{"compound": "AcCrSbO6", "space_group": "Cc", "method": "r2SCAN+U", "CBM effective mass [mₑ]": 15.00}
{"compound": "C8H6Br2HgN4", "space_group": "P21/c", "method": "r2SCAN+rVV10", "CBM effective mass [mₑ]": 3.40}
{"compound": "zinc indium gallium oxide (Zn3InGaO6)", "space_group": "R3m", "method": "r2SCAN", "CBM effective mass [mₑ]": 0.23, "experiment": "Zn3InGaO6 (R-3m): electron mass 0.2 m_e (Seebeck coefficient against carrier density)"}
{"compound": "strontium yttrium telluride (SrY2Te4)", "space_group": "P2/m", "method": "r2SCAN+rVV10", "CBM effective mass [mₑ]": 0.40}
{"compound": "BaNiScSe3", "space_group": "P-1", "method": "r2SCAN+rVV10", "CBM effective mass [mₑ]": 3.00}
{"compound": "yttrium silver sulfide (YAgS2)", "space_group": "Imma", "method": "r2SCAN", "CBM effective mass [mₑ]": 0.30}
{"compound": "KRaYB6O12", "space_group": "R3", "method": "r2SCAN", "CBM effective mass [mₑ]": 0.54}
{"compound": "Fe2Sn(PO4)3", "space_group": "R-3c", "method": "r2SCAN+U", "CBM effective mass [mₑ]": 2.70}
{"compound": "Cs3SrGe2Cl9", "space_group": "P-3m1", "method": "r2SCAN+rVV10", "CBM effective mass [mₑ]": 0.70}
{"compound": "NaPb2ScO6", "space_group": "R3", "method": "r2SCAN", "CBM effective mass [mₑ]": 0.44}
{"compound": "cesium strontium osmium oxide (CsSr2OsO5)", "space_group": "Immm", "method": "r2SCAN", "CBM effective mass [mₑ]": 2.10}
{"compound": "SrMn(AsO4)2", "space_group": "C2/m", "method": "r2SCAN+U", "CBM effective mass [mₑ]": 20.00}